DFT results

| Crystal | Symmetry | Theory | Remark | Bulk modulus K [GPa] | observed |
|---|---|---|---|---|---|
| CdCN2 | No. 119 | PBEsol | - | 64 | - |
| Nb3Cu2 | No. 139 | PBEsol | - | 177 | - |
| LiSr2BiO | P4/mmm | SevenNet-0+D3(BJ) (machine-learned potential) | - | 49 | - |
| zircon-type LuPO4 | I41/amd | PBEsol | - | 157 | bulk modulus 169.3 GPa (Hill average of elastic constants measured by Brillouin scattering) |
| Ra4SbP3H4 | R3m | PBEsol | - | 30 | - |
| Nb2TaMo | No. 47 | PBEsol | - | 213 | - |
| Zr2GaN | No. 166 | SevenNet-0 (machine-learned potential) | - | 137 | - |
| Sc3As2Se | No. 71 | MACE-MPA-0 (machine-learned potential) | - | 78 | - |
| YFeAl2 | No. 63 | PBEsol | - | 88 | - |
| WPt | No. 51 | PBEsol | - | 330 | - |
| Al5P4Sb | Imm2 | GFN1-xTB (tight binding) | - | 71 | - |
| In2GaAl2P5 | I-4m2 | MACE-MPA-0 (machine-learned potential) | - | 83 | - |
| AgGaO2 | I-42d | PET-OMAD-S (machine-learned potential) | doubtful: the cell is unstable against strain in DFT | 112 | AgGaO2 (delafossite, R-3m): bulk modulus 172 GPa (powder, high-pressure X-ray diffraction) |
| K2Mg2PAs | No. 99 | PET-MAD-S 1.6 (machine-learned potential) | - | 31 | - |
| CaSb2SnO6 | No. 146 | PBEsol | - | 37 | - |
| BaCa2La | No. 123 | r2SCAN | - | 16 | - |
| FeMoAl | P-3m1 | MACE-MPA-0 (machine-learned potential) | not the ground state | 187 | - |
| Au6LiAg | No. 65 | PET-OMat-S (machine-learned potential) | - | 109 | - |
| LiScNiGe | No. 216 | PBEsol | - | 111 | - |
| Sc3Pd2Mg | No. 123 | PET-OMat-S (machine-learned potential) | - | 75 | - |
| CoSbTe | No. 198 | SevenNet-0 (machine-learned potential) | - | 99 | - |
| CaYCuZn | No. 216 | HSEsol | - | 53 | - |
| NaLi2F3 | No. 71 | AM05 | - | 54 | - |
| MgTi3N | No. 221 | PET-OMAD-S (machine-learned potential) | - | 140 | - |